Calculated properties

* La3O4Br in Cmcm, no. 63: r²SCAN+rVV10 magnetic moment per atom 0.00 μB/atom
* TbIrBe2Si in I4mm, no. 107: PBE E_f -0.51 eV/atom
* Cs2TaBr6 in Fm-3m: r²SCAN+rVV10 ρ 5.05 g/cm³, decomposition energy (negative if stable) -33 meV per atom, crystal binding energy relative to isolated atoms 3.66 eV/atom
* LaAcH2Cl4 in Pm, no. 6: HSE06 magnetic moment per atom 0.00 μB/atom
* LiFe3O5 in P21, no. 4: r²SCAN+U volume 13.1 Å³/atom
* CoFe2CrO6 in R3: r²SCAN+U volume 9.7 Å³/atom
* ScNiH3 in Cmcm, no. 63: r²SCAN (remark: the magnetic order is undecided) magnetic moment per atom 0.14 μB/atom
* BaAg2Te2 in P-3m1, no. 164: r²SCAN+rVV10 magnetic moment per atom 0.00 μB/atom
* Ba2FeTiO6 in R-3m, no. 166: r²SCAN largest atom-resolved magnetic moment 3.94 μ_B, magnetization 0.00 T, lowest energy among non-FM spin configurations, referenced to FM -10 meV per magnetic atom
* MgCuAs in Cmcm: r²SCAN E_f -0.37 eV/atom
* ZnIrF6 in R-3, no. 148: r²SCAN E_f -2.01 eV/atom
* bismoclite (BiOCl): HSE06 calculated energy gap 3.56 eV [observed: band gap = 3.46 eV (experimental value quoted from Springer Materials)]
* scheelite-type LiYMo2O8 in I-4, no. 82: r²SCAN volume 12.2 Å³/atom [observed: LiYMo2O8 (P-1): volume = 13.00 Å³/atom (diffraction)]
* Ba2NiF6 in P-3m1: PBE largest atom-resolved magnetic moment 1.64 μ_B, magnetization 0.00 T, lowest energy among non-FM spin configurations, referenced to FM -1 meV per magnetic atom [observed: Ba2NiF6 (tetragonal, I4/mmm): ordered moment = 1.9 μB (for Ni, 4.2 K)]
* Ti6O11 in Imm2, no. 44: r²SCAN+U E_f -3.18 eV/atom [observed: Ti6O11 (P-1): formation enthalpy = -5248.1 kJ/mol (298 K)]
* BaMg2Mo3O12 in R-3c, no. 167, gap: HSE06, wavelength: 325, thickness: 500: r²SCAN+U calculated Kane energy at the minimum direct band gap 0.00 eV